Calculated properties

* AgInS2 (space group I-42d), on the lattice of AgInSe2: PBE (remark: doubtful: the gap is so narrow that the bands may be inverted) harmonic average of the effective mass of holes over crystal directions 0.168 m_e
* wurtzite InP, +1.5% uniaxial strain along [0001]: PET-OMat-S (machine-learned potential) strain energy 2.002 meV atom⁻¹, σ (uniaxial, tension positive) 1.612 GPa
* Pb₄SSeTe₂ (space group Pm): LDA (remark: doubtful: the gap is so narrow that the bands may be inverted) harmonic average of the effective mass of holes over crystal directions 0.134 m_e
* zinc-blende GaBi (space group F-43m): LDA (remark: without LO-TO splitting) highest-frequency Γ mode without LO–TO splitting 185 cm⁻¹
* InAl₄P₅ (space group R3m): HSE06 computed band gap 1.8 eV
* cubic Ag₂O (space group Pn3̄m): PBE (remark: without LO-TO splitting) highest-frequency Γ mode without LO–TO splitting 514 cm⁻¹ [experimental value: highest zone-centre phonon 540 cm⁻¹ (powder, 300 K, far-infrared absorption)]
* SrCaO2 (space group R-3m): rigid-ion Morse (force field) G_H 51.99 GPa, isotropic Young's modulus in the Voigt–Reuss–Hill (VRH) scheme 131.9 GPa, C11 158.8 GPa, C12 54.09 GPa, C13 70.96 GPa, C33 147.0 GPa
* cubic perovskite KMgF₃ (space group Pm3̄m): PBE conduction-band effective mass 0.52 m_e
* CaPbTi₂O₆ (space group Amm2): PBE lowest q = 0 optical phonon frequency ν_opt (minus sign if imaginary) 81.39 cm⁻¹, mean electronic dielectric constant ε_∞ 5.465, mean long-wavelength refractive index 2.338
* GaAl₃As₄ (space group R3m): GFN1-xTB (tight binding) mean atomic volume 22 Å3/atom
* Co₄Hf₄Si₇ (space group I4/mmm), -1% uniaxial strain along [001]: PBEsol a-axis length 12.76 Å, unit-cell edge length c 4.938 Å, density ρ 9.465 g/cc, ⟨d_NN⟩ 2.446 Å, shortest bond length from Hf to its first coordination sphere 2.692 Å, first-shell Hf bond distance (max.) 3.510 Å [experimental value: unstrained Co4Hf4Si7 (Co4Zr4Ge7 type, I4/mmm): a = 12.73, c = 5.02 Å]
* Ti3PtSi4 (space group Pm): PBEsol ΔH_f -0.7 eV/atom
* HfZr₃O₈ (space group P4̄m2): r2SCAN (remark: doubtful: it includes the strain energy of another functional's geometry) ΔH_f -3.8 eV/atom
* Cd₂SSe (space group P4̄m2): PBE density ρ 4.998 g/cc, ⟨d_NN⟩ 2.616 Å, a-axis length 4.291 Å, unit-cell edge length c 12.12 Å, ⟨d⟩ from the Cd site to its 4 NNs 2.627 Å
* TiWO₅ (space group I4mm): PBEsol mean atomic volume 17 Å3/atom
* WMoTe₄ (space group P6̄m2), at 4 GPa: optB88-vdW computed band gap 0.6 eV
* gamma-HMnO₂: WC maximum local spin moment 3.427 Bohr magnetons
* Pb₃Zr₂TiO₉ (space group Amm2), -1.5% biaxial strain in the (100) plane: r2SCAN (remark: doubtful) conduction-band effective mass 1.77 m_e
* Ru₂Co₃Ni₃ (space group P4̄m2): SevenNet-l3i5 (machine-learned potential) C44 149.4 GPa
* HfMoS4 (space group P-6m2): LDA (remark: doubtful) average DOS within approximately ±0.2 eV of the Fermi level 0.149 states/eV per atom
* MoP (space group P6̄m2), +1.2% uniaxial strain along [11-20]: LDA average DOS within approximately ±0.2 eV of the Fermi level 0.415 states/eV per atom, mean carrier speed at the Fermi energy 5.952 10⁵ m/s
* Si₅Ge₃ (space group P4̄3m), -2.25% uniaxial strain along [110]: GW (G0W0@PBEsol) computed min. direct gap 0.634 eV
* rutile SnO₂, +2.4% biaxial strain in the (110) plane: GW (G0W0@PBE) computed min. direct gap 1.616 eV [experimental value: unstrained SnO2 (rutile, P42/mnm): band gap 3.7 eV (0 K)]
* Ti3NbCo12 (space group Cmmm), at 10 GPa: WC average DOS within approximately ±0.4 eV of the Fermi level 1.130 states/eV per atom
* W₄SeTe₇ (space group Pm), +3% biaxial strain in the (001) plane: LDA average DOS within approximately ±0.4 eV of the Fermi level 0.322 states/eV per atom, strain energy 24.16 meV atom⁻¹, average in-plane normal stress (+ tensile, − compressive) 5.255 GPa
* WMoO4 (space group Cm), at 3 GPa: PBE+D3(BJ) static k value 11
* LiPt₇ (space group Fm3̄m): LDA a-axis length 7.701 Å, density ρ 19.96 g/cc, ⟨d_NN⟩ 2.723 Å [experimental value: a = 7.725 Å (diffraction)]
* ZnSnO₃ (space group R32), started as R32: PBEsol (remark: doubtful) mean electronic dielectric constant ε_∞ 4.868, mean long-wavelength refractive index 2.206
* Gd₂Re₃Os (space group P6₃/mmc): PBE+U mean atomic volume 19 Å3/atom
* PdAu (space group R-3m), +3.6% biaxial strain in the (10-10) plane, other dimensions held: PBE (remark: doubtful) average DOS within approximately ±0.2 eV of the Fermi level 0.708 states/eV per atom
* Ge₂ZrTiO₆ (space group I4mm): revTPSS conduction-band effective mass 0.41 m_e
* ZnInAl (space group P4mm): PBE ΔH_f 0.1 eV/atom